Compound & Space group & Case & Theory & Remark & Result & lab value \\
\hline
B20 cobalt monosilicide & P2$_{1}$3, cubic & biaxially strained by -4.5% in the (001) plane, cell otherwise fixed & DFT (PBEsol) & - & mean nearest-neighbour distance 2.223 angstrom; shortest center-to-vertex distance in the Si coordination polyhedron 2.223 angstrom; d$_{max}$ from Si to its first coordination shell 2.680 angstrom & - \\
mercury zinc telluride HgZn$_{3}$Te$_{4}$ & P3m1, trigonal & - & DFT (PBE) & - & atomic volume 31 Å³/atom & - \\
HfNb2TiC4 & C2/m & -1% biaxial strain in the (100) plane & MACE-MPA-0 (machine-learned potential) & - & energy difference ΔE with respect to the unstrained lattice 4.033 meV atom⁻¹; average in-plane stress (tensile positive) -5.751 GPa & - \\
intermetallic Pt$_{3}$Fe & Cmmm, orthorhombic & (001)-plane biaxial strain: +4.5% & MEAM (force field) & - & atomic volume 15 Å³/atom & unstrained Pt3Fe (Pm-3m): volume = 14.42 Å³/atom (diffraction) \\
Mo$_{2}$Ru$_{2}$CN$_{3}$ & P3m1, trigonal & under 4 GPa pressure & DFT (r2SCAN) & - & lattice constant a 2.889 angstrom; lattice parameter c 11.33 angstrom; crystal density 9.084 g/cm³; mean nearest-neighbour distance 2.043 angstrom; shortest center-to-vertex distance in the C coordination polyhedron 2.041 angstrom; d$_{max}$ from C to its first coordination shell 2.267 angstrom & - \\
Pb$_{6}$S$_{5}$Se & C2/m, monoclinic & (001)-plane biaxial strain: +3% & DFT (r2SCAN) & - & energy difference ΔE with respect to the unstrained lattice 13.50 meV atom⁻¹; average in-plane stress (tensile positive) 2.612 GPa & - \\
intermetallic CoNiCu & P3m1, trigonal & - & SevenNet-0 (machine-learned potential) & - & minimum optical phonon frequency ω$_{min}$ at the Γ point (imaginary modes negative) 81.84 1/cm & - \\
intermetallic AgCuIn & P3m1, trigonal & - & MACE-MPA-0 (machine-learned potential) & - & atomic volume 18 Å³/atom & - \\
SiGe & P3m1, trigonal & - & DFT (LDA) & - & calculated E$_{g}$^dir 0.744 eV & - \\
vacancy-ordered double perovskite cesium hexachloromolybdate(IV) & - & - & hybrid DFT (HSE06) & - & largest single-site spin moment (m$_{max}$) 1.805 Bohr magnetons & - \\
GaAl2BN4 & Cm & - & optB88-vdW & - & electron effective mass 0.38 m0 & - \\
In$_{2}$Te$_{2}$S & R$\bar{3}$m, rhombohedral & - & PBE+D3(BJ) & - & E$_{f}$ -0.3 eV/atom & - \\
stannous bromide & - & 2D sheet & DFT (LDA) & - & calculated band-gap energy 2.2 eV & - \\
Pt3In3BC & Amm2 & - & PET-OMat-S (machine-learned potential) & - & minimum optical phonon frequency ω$_{min}$ at the Γ point (imaginary modes negative) -26.40 1/cm & - \\
calcium strontium tin selenide CaSrSn$_{2}$Se$_{6}$ & Fm$\bar{3}$m, cubic & - & DFT (r2SCAN) & - & crystal density 4.790 g/cm³; mean nearest-neighbour distance 2.847 angstrom; lattice constant a 10.52 angstrom; d$_{min}$(Sn–any atom) 2.629 angstrom & - \\
barium rhenium oxide BaReO$_{3}$ & P6$_{3}$/mmc, hexagonal & - & DFT (PBE) & - & density of states N(E) averaged over approximately E$_{F}$ ± 0.2 eV 0.497 states/eV per atom & - \\
Ti$_{3}$Ni$_{3}$GeSi$_{2}$ & P$\bar{6}$, hexagonal & - & DFT (PBE) & - & E$_{f}$ -0.8 eV/atom & - \\
cadmium zinc platinum fluoride CdZnPt$_{2}$F$_{12}$ & P$\bar{1}$, triclinic & - & DFT (PBE) & - & E$_{f}$ -1.7 eV/atom & - \\
SnSiGe2 & P3m1 & -0.75% biaxial strain in the (0001) plane & DFT (PBEsol) & - & out-of-plane strain normal to (0001) 0.284 % & - \\
fluorite-type Al$_{2}$Cu & - & - & DFT (PBEsol) & without LO-TO splitting & highest phonon wavenumber at q = 0 (without LO–TO splitting) 286 1/cm & - \\
Pb5C3Ge2 & P3m1 & - & PET-MAD-S 1.6 (machine-learned potential) & without LO-TO splitting & highest phonon wavenumber at q = 0 (without LO–TO splitting) 488 1/cm & - \\
intermetallic Ni$_{7}$AuIn$_{4}$ & P$\bar{6}$m2, hexagonal & - & DFT (PBEsol) & - & E$_{f}$ 0.0 eV/atom & - \\
zincblende gallium(III) arsenide & F$\bar{4}$3m, cubic & - & PET-MAD-S 1.6 (machine-learned potential) & - & E$_{f}$ -0.4 eV/atom & formation enthalpy = -71 kJ/mol (298 K) \\
Zn$_{4}$Se$_{3}$Te & P3m1, trigonal & - & DFT (PBE) & - & calculated band-gap energy 0.6 eV & - \\